Computed values

According to r²SCAN, ordered Sc0.25In0.75N (Pm) has a calculated lowest direct bandgap of 1.045 eV.

At the HSEsol level, orthorhombic HNaO (uniaxial [100] strain of -0.5%) shows a calculated lowest direct bandgap of 4.422 eV.

At the GW (G0W0 from PBE) level, GeI3Tl (R3m) shows a calculated lowest direct bandgap of 1.446 eV.

At the PBE level, ordered Hf0.25Zr0.75O2 (P-4m2) (strained +2.25% in shear between [001] and [110]) shows a calculated lowest direct bandgap of 4.144 eV.

At the HSE06 level, B1 HRb shows a calculated lowest direct bandgap of 3.918 eV. Experiment gives it an optical gap of 4.91 eV (at an unstated temperature, by optical transmission).

At the HSE06@PBE level, 2H-SiC (P63mc) (+1.5% biaxial strain in the (0001) plane) shows a calculated lowest direct bandgap of 4.858 eV. In the lab, unstrained SiC (3C, F-43m) shows a smallest direct gap of 5.8 eV (X5v-X1c critical point transition, assigned with band calculation, reflectivity).

At the r²SCAN level, Al3Ga2InN6 (P3m1) ((10-10) biaxial strain, ε = -0.8%) shows a calculated lowest direct bandgap of 1.791 eV.

At the B3LYP level, ordered Sn0.375Si0.625 (P-43m) (uniaxial [111] strain of -1.2%) shows a calculated lowest direct bandgap of 1.667 eV.

At the PBEsol level, Ag6CdCl8 (Fm-3m) shows a calculated lowest direct bandgap of 0.906 eV.

At the HSE06@PBE level, AlIn2Sb3 (P3m1) shows a calculated lowest direct bandgap of 0.734 eV.

At the HSE06 level, O2Ti (P42/nmc) shows a calculated lowest direct bandgap of 4.033 eV. As measured, O2Ti (anatase, I41/amd) has a smallest direct gap of 3.5 eV.

At the PBEsol level, ordered In0.75Al0.25P (Amm2) (uniaxial [010] strain of +2%) shows a calculated lowest direct bandgap of 0.750 eV. When In0.75Al0.25P (alloy, P63mc) is measured, the band gap is 2.05 eV (nanostructure, 300 K, cathodoluminescence).

At the PBEsol level, LaYO3 (P3m1) (-2% uniaxial strain along [0001]) shows a calculated lowest direct bandgap of 3.902 eV.

According to HSE06@PBE, O2Si (Pna21) (uniaxial [010] strain of +3.6%) has a calculated lowest direct bandgap of 7.436 eV. In experiments on unstrained O2Si (P42/mnm), the optical gap is 8.75 eV (single crystal, 290 K, optical absorption threshold).

At the HSE06 level, Cs2ScInF6 (Fm-3m) shows a calculated lowest direct bandgap of 5.405 eV.

At the PBE+D3(BJ) level, CaCu2O2 (I41/amd) (strained +2.25% in shear between [110] and [001]) (remark: doubtful: the cell may not be fully relaxed) shows a calculated lowest direct bandgap of 1.550 eV.

At the HSE06@PBE level, ordered In0.5Al1.5O3 (R3) ((0001) biaxial strain, ε = +1.6%) shows a calculated lowest direct bandgap of 5.236 eV.

At the PBEsol level, a 2D sheet of MoSe2 (biaxial in-plane strain ε = -0.5%) shows a calculated lowest direct bandgap of 1.636 eV.

According to PBE, 4H-ZnS (P63mc) (+1.6% biaxial strain in the (0001) plane, other dimensions held) has a calculated lowest direct bandgap of 2.114 eV. In experiments on unstrained ZnS (4H, P63mc), the band gap is 3.85 eV.

According to HSE06@PBE, ordered Mg0.5Zn0.5Ga0.5Al1.5O4 (R3m) ((0001) biaxial strain, ε = -1.6%) has a calculated lowest direct bandgap of 5.913 eV.

At the HSE06@PBE level, SrHBr (P4/nmm) shows a calculated lowest direct bandgap of 4.835 eV.

According to GW (G0W0 from PBE), ordered Cd0.5Zn0.5Se0.5S0.5 (Pmm2) ((001) biaxial strain, ε = -3%) has a calculated lowest direct bandgap of 1.575 eV. As measured, Cd0.5Zn0.5Se0.5S0.5 (wurtzite, P63mc) has a band gap of 2.43 eV (film, 300 K, optical transmission).

According to HSE06, a sheet of ZrSnS4 has a calculated lowest direct bandgap of 1.819 eV.

According to HSE06@PBE, a 2D sheet of ordered In0.75Ga0.25Se (biaxial in-plane strain ε = +1%) has a calculated lowest direct bandgap of 2.336 eV.

At the HSE03 level, cubic CaO3Ti shows a calculated lowest direct bandgap of 3.654 eV. Experimentally, CaO3Ti (orthorhombic perovskite, Pnma) has a smallest direct gap of 3.5 eV (Gamma-Gamma, approximate).

According to PBE0@PBE, NbO5Ta (P21/m) (uniaxial [010] strain of +2.4%, laterally clamped) has a calculated lowest direct bandgap of 4.452 eV.

At the PBE0@PBE level, ordered SrSn0.5Ge0.5F4 (P4mm) shows a calculated lowest direct bandgap of 5.493 eV.

At the LDA (VWN) level, ordered ZnS0.25Se0.25Te0.5 (P-42m) shows a calculated lowest direct bandgap of 0.798 eV.

At the HSE06@PBE level, ordered Si0.5Ge2.5P4 (Cc) shows a calculated lowest direct bandgap of 0.423 eV.

At the GW (G0W0 from PBE) level, CuAu-ordered Ga0.5Al0.5N (P-4m2) ((110) biaxial strain, ε = +1.5%) shows a calculated lowest direct bandgap of 3.845 eV.

According to PBE, VFeSb (F-43m) (on the lattice of NbFeSb) has a calculated lowest direct bandgap of 0.811 eV.

At the HSEsol level, Mg3S2Se (I-4m2) shows a calculated lowest direct bandgap of 3.909 eV.